We ran DFT (PBEsol) on BeCdSn2SbAs3 (Cm) (-1.2% biaxial strain in the (001) plane) and found that its lowest optical phonon at the zone centre (negative if imaginary) is 48.89 cm⁻¹.
We ran rMS-RPBEl on dhcp palladium (under uniaxial strain of +1.6% in the [11-20] direction) and found that its volume is 15 Å³ per atom. Experiment gives unstrained Pd (Fm-3m) a volume of 14.71 Å³/atom (diffraction).
We ran r2SCAN meta-GGA on ordered HgS₀.₂Se₀.₂Te₀.₆ (R3m) (under uniaxial strain of +2% in the [0001] direction) (remark: without LO-TO splitting) and found that its top optical phonon is 236 cm⁻¹.
When TiNiAl₂ (P4/mmm) is calculated with DFT (PBEsol), the resistivity from phonons at 300 K (in the basal plane) is 13.75 μΩ cm, the resistivity from phonons at 300 K (along c) is 15.08 μΩ cm, the electron-phonon coupling constant λ is 0.220 and the electrons' mean free path at 300 K is 9.953 nm.